DFT results

Measurements on unstrained BeO (P63mc) find a volume of 6.90 Å³/atom (diffraction). Calculations on wurtzite BeO (P63mc) (-1.5% uniaxial strain along [0001]) with SevenNet-l3i5 (machine-learned potential) yield an atomic volume of 6.9 Å³/atom.
Calculations on In2GaAlSb4 (P-42m) with AM05 yield a Hill shear modulus of 24.06 GPa, an E_VRH of 60.22 GPa, an elastic stiffness constant C11 of 63.86 GPa, an elastic stiffness constant C12 of 31.49 GPa, an elastic stiffness constant C13 of 27.86 GPa and an elastic stiffness constant C33 of 61.96 GPa.